DFT results

Q: What does PET-OMAD-S (machine-learned potential) give for monoclinic WRu₃O₈ (space group C2/m) (remark: without LO-TO splitting)?
A: The highest-frequency Γ mode without LO–TO splitting is 784 cm⁻¹.

Q: What does MACE-MPA-0 (machine-learned potential) give for trigonal ordered Sn₀.₅Si₀.₅O₂ (space group P321) (remark: without LO-TO splitting)?
A: The highest-frequency Γ mode without LO–TO splitting is 1126 cm⁻¹.

Task: estimate the PET-OMat-S (machine-learned potential) result for rhombohedral NaAgCl₂ (space group R-3m) (remark: without LO-TO splitting).
Answer: highest-frequency Γ mode without LO–TO splitting 181 cm⁻¹

Q: What does PBEsol give for hexagonal HfWN₂ (space group P-6) (remark: without LO-TO splitting)?
A: The highest-frequency Γ mode without LO–TO splitting is 724 cm⁻¹.

Q: What does MACE-MPA-0+D3(BJ) (machine-learned potential) give for cubic Cs₂CuInI₆ (space group Fm-3m) (pressure: 1 GPa) (remark: without LO-TO splitting)?
A: The highest-frequency Γ mode without LO–TO splitting is 136 cm⁻¹.

Task: estimate the MACE-MPA-0 (machine-learned potential) result for 4H-GeC (space group P63mc) (+1% biaxial strain in the (0001) plane) (remark: without LO-TO splitting).
Answer: highest-frequency Γ mode without LO–TO splitting 681 cm⁻¹

Task: estimate the PBE result for cubic HfSiO₄ (space group F-43m) (under biaxial strain of -2.4% in the (001) plane, other dimensions fixed) (remark: without LO-TO splitting).
Answer: highest-frequency Γ mode without LO–TO splitting 1132 cm⁻¹
When unstrained HfSiO4 (I41/amd) is measured, the highest zone-centre phonon is 1022 cm⁻¹ (powder, Raman spectroscopy).

Q: What does PBEsol give for B2NP (space group P3m1) (-1% uniaxial strain along [1-100]) (remark: without LO-TO splitting)?
A: The highest-frequency Γ mode without LO–TO splitting is 958 cm⁻¹.

Q: What does r²SCAN give for trigonal ordered AlP₀.₂₅As₀.₂₅Sb₀.₅ (space group P3m1) (remark: without LO-TO splitting)?
A: The highest-frequency Γ mode without LO–TO splitting is 428 cm⁻¹.

Q: What does PBE give for tetragonal YCoGa₅ (space group P4/mmm) (pressure: 6 GPa) (remark: without LO-TO splitting)?
A: The highest-frequency Γ mode without LO–TO splitting is 275 cm⁻¹.

Task: estimate the GFN1-xTB (tight binding) result for orthorhombic SnSi₂Ge₃ (space group Imm2) (uniaxial strain ε = -3% along [010]) (remark: without LO-TO splitting).
Answer: highest-frequency Γ mode without LO–TO splitting 365 cm⁻¹

Task: estimate the MACE-MPA-0 (machine-learned potential) result for tetragonal LaIrGe₃ (space group I4mm) (remark: without LO-TO splitting).
Answer: highest-frequency Γ mode without LO–TO splitting 245 cm⁻¹